Simulation summary

1. TiMn in Fd-3m: r²SCAN DOS at EF 0.88 per eV per atom
2. La5Si2Sb2 in Cmce: r²SCAN Curie point 146 K, T_ord (mean field) 224 K, θCW 224 K, width of the magnon spectrum 102 meV, spin-wave stiffness 273 meV Å², micromagnetic exchange constant 0.86 pJ/m
3. Mo (110)/Mo2C (101) stack: r²SCAN+rVV10 interface separation energy 4.45 J/m^2, work of adhesion Wad (at most 2γ_metal) 4.45 J/m^2, contact angle θ 71 °
4. Ag2MoO4 (silver(I) molybdate) in Fd-3m, on the r2SCAN structure: G0W0 from r²SCAN theoretical band gap 3.92 eV [measured: optical gap = 3.38 eV (the highest of five samples, the lowest being 3.30 eV, at an unstated temperature, by diffuse reflectance, on a powder)]
5. Sr5NbN4F2 in Amm2: r²SCAN shifted to the HSE06 gap zero-frequency electronic refractive index 2.40, high-frequency dielectric constant ε∞ 5.78, index of refraction at 589 nm 1.96, long-wavelength birefringence 0.172, optical anisotropy Δn (589 nm) 0.659, energy at which direct absorption first reaches 1 per micrometre 1.35 eV
6. V3O7 (trivanadium heptoxide) in P2_1: r²SCAN+U magnetization 0.11 T
7. FePtAl2 in Fm-3m: r²SCAN with spin–orbit coupling mL(Fe) with spins along the c direction 0.038 μ_B, Fe orbital moment for magnetization along the a axis 0.022 μ_B
8. LaPd2Au in P4/mmm: r²SCAN EFG tensor eigenvalue Vzz for Au -19.3 ×10²¹ V/m², electric field gradient asymmetry η at the gold nucleus 0.00, Au quadrupolar coupling magnitude 255 MHz, position of the highest-frequency peak in the gold NQR spectrum 127 MHz